DFT results

## YTcSi (P4/nmm)
PBEsol results
line resistivity at 8 nm linewidth and 300 K (square cross-section): 53.9 μΩ·cm

## RaPdH₃ (I4/mmm)
HSE06 results
net magnetization: 0.00 Bohr magnetons per atom

## La₂GeI₂ (P3̄m1)
r2SCAN+D4 results
largest principal value of the lattice thermal conductivity tensor at room temperature from r²SCAN with van der Waals interactions: 4.8 W/(m K)
four-phonon (4ph) share of scattering among the phonons responsible for heat transport at room temperature from the Peierls–Boltzmann equation in r2SCAN: 10 %

## LuGaTe₂ (Fd3̄m)
a learned potential, Reuss's bound at 300 K, on a structure that the potential relaxed and DFT didn't results
MLFF Reuss bound on the bulk modulus at room temperature: 37.8 GPa

## LiAsO2 (P21)
r²SCAN results
crystal density: 3.37 g/cm³
signed distance to the hull of all other phases (positive above): 95 meV atom⁻¹
cohesive energy: 4.18 eV/atom

## K₂PtP₂ (Cmcm)
r²SCAN results
calculated band gap: 0.00 eV

## NaLi3Zn2I8 (P-4)
G0W0 with spin-orbit coupling results
calculated band gap: 5.40 eV

## Pd₃In (Pm3̄m)
r²SCAN results
formation enthalpy: -0.47 eV/atom
measured: Pd3In (I4/mmm): formation enthalpy = -212.6 kJ/mol (powder, 320 K, liquid-tin solution calorimetry)